DFT results

MgCdSSe (No. 160) was studied in HSE06@PBE, where its calculated lowest direct bandgap equals 2.003 eV.

Within HSEsol, a sheet of HfS2 (on the lattice of TiS2) is found to have a calculated lowest direct bandgap of 2.239 eV.

In2AlSb3 (No. 119) (+0.5% biaxial strain in the (001) plane) was studied in DFT-PBEsol, where its calculated lowest direct bandgap equals 0.174 eV.

Within DFT-r2SCAN, Na5H7Se4O18 (No. 2) (+2.4% biaxial strain in the (010) plane, other dimensions held) is found to have a calculated lowest direct bandgap of 4.248 eV.

V2TaAsS6 (Cm) was studied in DFT-HSE06 (remark: doubtful: the step to a band edge, which was taken from another method's bands, may not hold here), where its calculated lowest direct bandgap equals 0.549 eV.

When ZrO2 (monoclinic, P21/c) is measured, the smallest direct gap is 5.3 eV (electron energy loss spectroscopy). Within DFT (LDA), cubic ZrO2 (Fm-3m) is found to have a calculated lowest direct bandgap of 3.774 eV.

Al4TeSe2S (P3m1) was studied in DFT-HSE06, where its calculated lowest direct bandgap equals 2.146 eV.

Within mBJ, Mg3ZnO4 (No. 25) (-0.75% biaxial strain in the (010) plane) is found to have a calculated lowest direct bandgap of 4.832 eV.

In the lab, CrSi2 (P6422) shows a smallest direct gap of 0.67 eV (optical absorption). hexagonal chromium disilicide was studied in HSEsol, where its calculated lowest direct bandgap equals 1.588 eV.

Within DFT-HSE06, ZrTiS3Se (No. 156) (+5.4% shear strain between [1-100] and [0001]) is found to have a calculated lowest direct bandgap of 0.940 eV.

When HfSe2 (1T, P-3m1) is measured, the smallest direct gap is 2.02 eV (reflectivity). HfSe2 (hafnium diselenide) (No. 136) was studied in SCAN, where its calculated lowest direct bandgap equals 0.244 eV.

Measurements on In0.5Ga0.5N (alloy, wurtzite, P63mc) find a band gap of 1.75 eV (film, 295 K, optical absorption). InGaN2 (No. 156) (+0.75% biaxial strain in the (0001) plane) was studied in DFT-PBE, where its calculated lowest direct bandgap equals 0.467 eV.